First-principles data

According to DFT (r2SCAN), WPt6Cu5 (Cmmm) has a states at the Fermi level per eV per atom of its element (W 5d) of 1.04, a states at the Fermi level per eV per atom of its element (Pt 5d) of 0.38 and a states at the Fermi level per eV per atom of its element (Cu 3d) of 0.20. At the DFT (r2SCAN) level, IrPd2Ga2 (Cmmm) shows a reflectance (450 nm) of 41 %, a reflectance (550 nm) of 47 %, a reflectance (633 nm) of 51 % and a reflectance (650 nm) of 52 %. At the r2SCAN+rVV10 level, PuBr3Cl (Imma) shows an electron mass (along a) of 4.0 m_e, an electron mass (along b) of 9.7 m_e and an electron mass (along c) of 12 m_e. At the DFT (r2SCAN) level, Zr4Ir3Pd (Pm) shows an elastic constant (C11) of 238 GPa, an elastic constant (C12) of 163 GPa, an elastic constant (C13) of 153 GPa, an elastic constant (C22) of 273 GPa, an elastic constant (C23) of 152 GPa and an elastic constant (C33) of 158 GPa. According to DFT (r2SCAN), Pd3AuB (Amm2) (remark: metallic, and in good metals electrons carry most of the heat) has a bulk over shear modulus of 6.29, a longitudinal sound speed of 4.07 km/s, a transverse sound speed of 1.47 km/s, a mean sound speed of 1.67 km/s, a Debye temperature of 206 K and a minimum lattice thermal conductivity of 0.67 W/(m K). At the DFT (r2SCAN) level, Ti6IrBi2 (P-62m) shows a plasma frequency of 1.50 eV, a rms Fermi velocity of 2.22 ×10⁵ m/s, a resistivity times mean free path of 53.2 ×10⁻¹⁶ Ω m², a lowest plasma frequency of 1.23 eV, a highest plasma frequency of 1.92 eV and a resistivity times mean free path along best axis of 34.4 ×10⁻¹⁶ Ω m². At the hybrid DFT (HSE06) level, Sr2MnNbO6 (I4/mmm) shows a sizes of the largest moments within atomic spheres (Mn) of 3.28 μB. At the DFT (r2SCAN) level, Sr2ZnGa3Al4 (P-4m2) shows an electrons per atom (filled shells, Zn 3d) of 9.9, a band centre from the Fermi level (filled shells, Zn 3d) of -7.59 eV, an electrons per atom (filled shells, Ga 4s) of 1.1, a band centre from the Fermi level (filled shells, Ga 4s) of -6.90 eV, an electrons per atom (filled shells, Ga 4p) of 2.7 and a band centre from the Fermi level (filled shells, Ga 4p) of -3.00 eV. According to DFT (r2SCAN), PdPtGa4 (P4/mmm) has a mean Bader basin volume (Pd) of 20.6 Å³, a mean Bader basin volume (Pt) of 23.8 Å³ and a mean Bader basin volume (Ga) of 14.9 Å³. According to r2SCAN+rVV10, Rb2MgPa2Te6 (C2/m) has a magnetic moment of 0.00 μB per atom. At the r2SCAN+U level, Pu2Br4F (R-3m) shows a plasma frequency of 0.33 eV, a rms Fermi velocity of 0.25 ×10⁵ m/s, a resistivity times mean free path of 130 ×10⁻¹⁶ Ω m², a lowest plasma frequency of 0.30 eV, a highest plasma frequency of 0.35 eV and a resistivity times mean free path along best axis of 125 ×10⁻¹⁶ Ω m². At the DFT (r2SCAN) level, Na2AgRhF8 (Cmmm) shows a nearest neighbours (Rh–F) of 1.90 Å, a nearest neighbours (Ag–F) of 2.01 Å and a nearest neighbours (Na–F) of 2.22 Å. In the lab, Eu(SO4)(OH) (P21/c) shows a volume of 11.01 Å³/atom (90 K, diffraction). According to DFT (r2SCAN), Eu(SO4)(OH) (P21/c) has a volume of 11.2 Å³ per atom. At the DFT (r2SCAN) level, Nb6PtAl (Pm-3) (remark: metallic, and in good metals electrons carry most of the heat) shows a bulk over shear modulus of 2.25, a longitudinal sound speed of 5.73 km/s, a transverse sound speed of 3.02 km/s, a mean sound speed of 3.38 km/s, a Debye temperature of 389 K and a minimum lattice thermal conductivity of 0.98 W/(m K). At the DFT (r2SCAN) level, Sr2Pt8Ge (Amm2) shows a states at the Fermi level per eV per atom of its element (Sr 4d) of 0.13, a states at the Fermi level per eV per atom of its element (Pt 5d) of 0.49, a states at the Fermi level per eV per atom of its element (Ge 4s) of 0.033 and a states at the Fermi level per eV per atom of its element (Ge 4p) of 0.27. At the DFT (r2SCAN) level, BaPtZn (Pnma) shows a quadrupole coupling size (Zn) of 15.6 MHz and a highest NQR line (Zn) of 4.52 MHz. At the r2SCAN+rVV10 level, ordered CsMg0.5Zn0.5P (Ibam) shows a quadrupole coupling size (Mg) of 3.98 MHz, a highest NQR line (Mg) of 1.15 MHz, a field gradient Vzz (Zn) of -1.00 ×10²¹ V/m², a field gradient's asymmetry (Zn) of 0.81, a quadrupole coupling size (Zn) of 2.94 MHz and a highest NQR line (Zn) of 0.803 MHz. According to r2SCAN+U+rVV10, MgVBr4 (P2/m) has a quadrupole coupling size (V) of 0.150 MHz and a highest NQR line (V) of 0.030 MHz. According to r2SCAN+U, RbCeCl4 (Pnma) has a mean Bader basin volume (Rb) of 27.3 Å³, a mean Bader basin volume (Ce) of 19.4 Å³ and a mean Bader basin volume (Cl) of 29.6 Å³. According to DFT (r2SCAN), Y5Co2Rh (I4/mcm) has a states at the Fermi level of 0.81 per eV per atom. At the DFT (r2SCAN) level, Y5ScAs6 (C2/m) shows a band centre from the Fermi level (filled shells, As 4p) of -2.32 eV. At the DFT (r2SCAN) level, Sc2GaB2 (Cmmm) shows a nearest neighbours (B–B) of 1.76 Å, a nearest neighbours (Sc–B) of 2.48 Å and a nearest neighbours (Ga–B) of 2.53 Å. At the r2SCAN+rVV10 level, Na2NbI6 (R-3) shows a mean Bader basin volume (Na) of 9.9 Å³, a mean Bader basin volume (Nb) of 15.3 Å³ and a mean Bader basin volume (I) of 48.7 Å³. At the r2SCAN+U level, Cr2ZrTaO8 (Cmmm) shows a sizes of spin moments (with spin-orbit coupling, Cr) of 2.22 μB and a net spin moment (with spin-orbit coupling) of 5.00 μB per formula unit.